Q: What does DFT-PBEsol give for Y3Co2Sn4 in P-6?
A: The average DOS within approximately ±0.2 eV of the Fermi level is 0.337 states/eV per atom.

Task: estimate the DFT-PBEsol result for Pt2Fe5Pd in Imm2.
Answer: average DOS within approximately ±0.2 eV of the Fermi level 1.016 states/eV per atom, spin polarization P close to the Fermi level -65.85 % and maximum local spin moment 2.792 Bohr magnetons

Q: What does DFT-PBEsol give for γ′-Ni$_3$Al in No. 221?
A: The average DOS within approximately ±0.2 eV of the Fermi level is 0.889 states/eV per atom, the avg. Fermi velocity v$_F$ is 2.392 10⁵ m/s, the spin polarization P close to the Fermi level is -38.06 %, the Voigt–Reuss–Hill shear modulus is 95.92 GPa, the Young's modulus (Voigt–Reuss–Hill average) is 248.8 GPa and the elastic modulus C$_{11}$ is 271.9 GPa.
In the lab, it shows a shear modulus of 77.3 GPa (L1_2), a Young's modulus of 203.1 GPa (cubic L12, ceramic, 300 K) and a C11 of 230 GPa (L1_2, extrapolated to 0 K).

Q: What does HSE03 give for WVTe4 in Cm?
A: The average DOS within approximately ±0.2 eV of the Fermi level is 0.342 states/eV per atom.

Task: estimate the BEEF-vdW result for tetragonal CoVAl in No. 107 (at the lattice parameters of CoFeAl).
Answer: average DOS within approximately ±0.2 eV of the Fermi level 0.975 states/eV per atom and avg. Fermi velocity v$_F$ 2.449 10⁵ m/s

Task: estimate the rMS-RPBEl result for TiZr3C3 in R3m (on the lattice of TiNb3C3).
Answer: average DOS within approximately ±0.2 eV of the Fermi level 0.278 states/eV per atom

Task: estimate the DFT (LDA) result for monoclinic PdSi$_2$ in No. 12.
Answer: average DOS within approximately ±0.2 eV of the Fermi level 0.275 states/eV per atom

Q: What does MS-PBEl give for chi-WCo$_3$ (under biaxial strain of +2.4% in the (0001) plane)?
A: The average DOS within approximately ±0.2 eV of the Fermi level is 0.657 states/eV per atom, the spin polarization P close to the Fermi level is -2.50 % and the maximum local spin moment is 0.467 Bohr magnetons.

Task: estimate the DFT (LDA) result for trigonal Hf$_2$NbSe$_3$Te$_3$ in No. 156.
Answer: average DOS within approximately ±0.2 eV of the Fermi level 0.449 states/eV per atom

Task: estimate the MS-B86bl result for cubic VRu$_3$ in No. 221.
Answer: average DOS within approximately ±0.2 eV of the Fermi level 1.133 states/eV per atom and avg. Fermi velocity v$_F$ 4.496 10⁵ m/s

Task: estimate the r2SCAN+D3(BJ) result for hexagonal Ag$_6$ZnGa in No. 187 (pressure: 9 GPa) (remark: doubtful: the k-mesh, or the interpolation on it, may be too coarse).
Answer: average DOS within approximately ±0.2 eV of the Fermi level 0.263 states/eV per atom

Q: What does AM05 give for tetragonal SrMgAg$_5$ in No. 119 (under biaxial strain of -0.5% in the (001) plane)?
A: The average DOS within approximately ±0.2 eV of the Fermi level is 0.395 states/eV per atom.

Q: What does r2SCAN+D3(BJ) give for monoclinic Pb$_3$Se$_4$ in No. 12?
A: The average DOS within approximately ±0.2 eV of the Fermi level is 0.514 states/eV per atom.

Q: What does SG4 give for rhombohedral NbMoS$_2$Se$_2$ in No. 160?
A: The average DOS within approximately ±0.2 eV of the Fermi level is 0.469 states/eV per atom.

Task: estimate the DFT-PBEsol result for monoclinic PdInF$_6$ in No. 12 (remark: doubtful: the average over energy may be far from the value at the Fermi level itself, and can even change the other way).
Answer: average DOS within approximately ±0.2 eV of the Fermi level 0.645 states/eV per atom

Task: estimate the AM05 result for rhombohedral NiAu in No. 166.
Answer: average DOS within approximately ±0.2 eV of the Fermi level 1.300 states/eV per atom, avg. Fermi velocity v$_F$ 2.876 10⁵ m/s, spin polarization P close to the Fermi level -67.04 % and maximum local spin moment 0.434 Bohr magnetons

Task: estimate the DFT-r2SCAN result for CoPt7 in Fm-3m (-1% biaxial strain in the (001) plane) (remark: doubtful).
Answer: average DOS within approximately ±0.2 eV of the Fermi level 0.966 states/eV per atom

Q: What does DFT-r2SCAN give for tetragonal Cu$_4$AgAl$_5$ in No. 123 (uniaxial ε_[110] = +2.4%, ε$_⊥$ = 0)?
A: The average DOS within approximately ±0.2 eV of the Fermi level is 0.291 states/eV per atom.

Task: estimate the HISS result for rhombohedral LaYSbAs in No. 160.
Answer: average DOS within approximately ±0.2 eV of the Fermi level 0.061 states/eV per atom

Q: What does DFT-PBEsol give for tetragonal Y$_3$Rh$_2$Pt in No. 123 (remark: doubtful)?
A: The average DOS within approximately ±0.2 eV of the Fermi level is 0.428 states/eV per atom.

Q: What does r2SCAN+rVV10 give for tetragonal Pd$_5$ZnBi in No. 123 (under biaxial strain of +1% in the (001) plane) (remark: doubtful)?
A: The average DOS within approximately ±0.2 eV of the Fermi level is 0.551 states/eV per atom.

Q: What does rev-vdW-DF2 give for monoclinic TiTaSe$_4$ in No. 12 (at the lattice parameters of HfTaSe$_4$)?
A: The average DOS within approximately ±0.2 eV of the Fermi level is 0.525 states/eV per atom.

Task: estimate the rev-vdW-DF2 result for monoclinic RhBi$_2$ in No. 12.
Answer: average DOS within approximately ±0.2 eV of the Fermi level 0.580 states/eV per atom

Task: estimate the DFT-HSE06 result for fluorite-type NpH$_2$ ((001) biaxial strain, ε$_∥$ = +2.4%, ε$_⊥$ = 0) (remark: not the ground state).
Answer: average DOS within approximately ±0.2 eV of the Fermi level 0.454 states/eV per atom, spin polarization P close to the Fermi level 54.73 % and maximum local spin moment 2.995 Bohr magnetons

Task: estimate the DFT-PBEsol result for rhombohedral Ta$_2$Nb$_3$Ti$_2$ in No. 166 (at the lattice parameters of Ta$_2$W$_3$Ti$_2$).
Answer: average DOS within approximately ±0.2 eV of the Fermi level 1.598 states/eV per atom

Q: What does DFT-PBEsol give for orthorhombic MgRuIn in No. 38?
A: The average DOS within approximately ±0.2 eV of the Fermi level is 0.439 states/eV per atom, the Voigt–Reuss–Hill shear modulus is 60.36 GPa, the Young's modulus (Voigt–Reuss–Hill average) is 154.8 GPa, the Poisson's ratio (Voigt–Reuss–Hill average) is 0.282, the longitudinal sound speed in the polycrystalline material is 5.009 km s⁻¹ and the polycrystalline shear wave velocity is 2.760 km s⁻¹.

Q: What does OFR2 give for tetragonal Nb$_3$B$_2$ in No. 127 (uniaxial [110] strain of +3%)?
A: The average DOS within approximately ±0.2 eV of the Fermi level is 0.273 states/eV per atom.

Task: estimate the DFT-PBEsol result for orthorhombic Pt$_6$Ag$_2$Zn in No. 69 (under biaxial strain of +2.4% in the (001) plane).
Answer: average DOS within approximately ±0.2 eV of the Fermi level 0.968 states/eV per atom, elastic strain energy 11.10 meV per atom and direction-averaged in-plane stress σ$_{ip}$ (positive for tension) 4.605 GPa

Task: estimate the DFT-HSE06 result for Nb4AlGeC2 in P-6m2.
Answer: average DOS within approximately ±0.2 eV of the Fermi level 0.254 states/eV per atom, Voigt–Reuss–Hill shear modulus 119.4 GPa, Young's modulus (Voigt–Reuss–Hill average) 299.0 GPa, elastic modulus C$_{11}$ 327.7 GPa, elastic modulus C$_{12}$ 111.8 GPa and elastic modulus C$_{13}$ 155.1 GPa

Q: What does vdW-DF-cx give for Mo3Co2Cu3 in R32 (on the lattice of Mo3Rh2Cu3)?
A: The average DOS within approximately ±0.2 eV of the Fermi level is 0.906 states/eV per atom, the spin polarization P close to the Fermi level is -2.88 % and the maximum local spin moment is 0.498 Bohr magnetons.

Q: What does DFT-r2SCAN give for Ti3NbCN2 in Imm2 (on the lattice of Hf3NbCN2)?
A: The average DOS within approximately ±0.2 eV of the Fermi level is 0.597 states/eV per atom.

Q: What does DFT-r2SCAN give for tetragonal Sr$_2$TaO$_4$ in No. 139?
A: The average DOS within approximately ±0.2 eV of the Fermi level is 0.352 states/eV per atom.